DFT results

ordered Ga0.2Al0.8As [R3m, #160] / PET-OMat-S+D3(BJ) (machine-learned potential) / K0 72 GPa
Ni5FeO6 [C2/m, #12] / SevenNet-0 (machine-learned potential) (remark: not the ground state) / K0 131 GPa
Ga4PAs2Sb [R3m, #160] / GFN1-xTB (tight binding) / K0 59 GPa
Ti [Fm-3m] / EAM (force field) / K0 99 GPa; vs lab value: Ti (phase not stated): bulk modulus 109.5 GPa (80 K)
NbSeF2 [P4/mmm] / DFT-PBE / K0 91 GPa
Si8CGe7 [C2, #5] / PET-MAD-S 1.6 (machine-learned potential) / K0 89 GPa
GaIn2Sb3 [Cc] / SevenNet-l3i5+D3(BJ) (machine-learned potential) / K0 42 GPa
W2BSi [P-6m2, #187], lattice parameters set to W2CSi values / PET-MAD-S 1.6 (machine-learned potential) / K0 283 GPa
ordered GaP0.75As0.25 [Pm, #6] / DFT-r2SCAN / K0 84 GPa
KMgBi [P4/nmm] / DFT (LDA) / K0 26 GPa
GaMg3As [Pm-3m, #221] / DFT-r2SCAN / K0 43 GPa
SnSc6B2Sb [P4/mmm, #123] / PET-OMAD-S (machine-learned potential) / K0 86 GPa
PbSrSn2O6 [P4/mmm] / DFT-PBE / K0 144 GPa
ordered Sc0.5Al0.5N [P3m1, #156] / DFT-PBEsol / K0 167 GPa
Zn3CdS3Se [R3m, #160] / Stillinger-Weber (force field) / K0 82 GPa
NbPbO3 [Pm-3m, #221] / DFT-PBE / K0 178 GPa
Cd2MgSTe2 [Imm2, #44] / DFT (LDA) / K0 54 GPa
ordered Sn0.5Ge0.5 [F-43m, #216] / DFT (LDA) / K0 56 GPa
NbN [I41md] / DFT-r2SCAN / K0 331 GPa; vs lab value: NbN (hexagonal epsilon, P63/mmc): bulk modulus 373 GPa (ceramic, 300 K, ultrasonic measurements)
SnAuNi2 [Fm-3m, #225] / DFT (LDA) / K0 190 GPa
cubic gallium(III) antimonide / DFT (LDA) / K0 56 GPa; vs lab value: bulk modulus 56.4 GPa (single crystal, 298 K, from single-crystal elastic constants)
PtHfSi [F-43m, #216] / DFT-PBE / K0 163 GPa
NiPdGe [P3m1, #156] / PET-OMat-S (machine-learned potential) / K0 108 GPa
Pb2GeSe3 [P-3m1, #164] / DFT-PBEsol / K0 57 GPa
GdIn [Pm-3m] / DFT-PBEsol / K0 59 GPa
4H-zinc monosulfide [P63mc, #186], initial space group P63mc / Stillinger-Weber (force field) / K0 80 GPa; vs lab value: ZnS (F-43m): bulk modulus 77.1 GPa
TlZn2Mn3 [P4/mmm, #123] / PET-OMat-S (machine-learned potential) / K0 63 GPa
HfC [Fm-3m], on the lattice of TaC / AM05 / K0 393 GPa; vs lab value: unstrained HfC (Fm-3m): bulk modulus 242 GPa (room-temperature experiment of Brown et al. 1966)
GaInS3 [R32, #155] / MACE-MPA-0 (machine-learned potential) / K0 80 GPa
willemite-II trisilicon tetranitride [I-43d, #220] / PET-OMat-S (machine-learned potential) / K0 251 GPa; vs lab value: Si3N4 (β, P63/m): bulk modulus 225 GPa (ceramic, sintered with 2 wt% Al2O3 and 6 wt% Y2O3, over 99.5% dense)
BiVO4 (bismuth vanadium tetraoxide) [Cmmm, #65] / DFT-PBE / K0 150 GPa; vs lab value: BiVO4 (C2/c): bulk modulus 150 GPa
B2 InPd / SevenNet-0 (machine-learned potential) / K0 117 GPa